DFT results

zinc-blende MnSe (space group F-43m)
functional: DFT (r2SCAN)
volume: 25 Å³/atom
expt.: volume 24.64 Å³/atom (diffraction)

tetragonal BaSr3S4 (space group P4/mmm, No. 123), absolute temperature 300 K
functional: r²SCAN+rVV10
lattice thermal conductivity within one 100 nm grain (a): 4.3 W/(m K)
lattice thermal conductivity within one 100 nm grain (b): 4.3 W/(m K)
lattice thermal conductivity within one 100 nm grain (c): 2.7 W/(m K)

hexagonal BaCuAs (space group P-6m2, No. 187), free carriers (electrons)
functional: HSE06 + spin-orbit coupling
Seebeck coefficient at 600 K (doping 1e+18 per cm³): -27 μV/K
Seebeck coefficient at 600 K (doping 1e+19 per cm³): -585 μV/K
Seebeck coefficient at 600 K (doping 1e+20 per cm³): -418 μV/K
Seebeck coefficient at 600 K (doping 1e+21 per cm³): -220 μV/K

Sr3SnS4 (space group Pmm2)
functional: DFT (r2SCAN)
remark: signs depend on the cell's orientation
second-harmonic coefficient (d31): -242 pm/V
second-harmonic coefficient (d33): -44.8 pm/V
second-harmonic coefficient (d32): -3.56 pm/V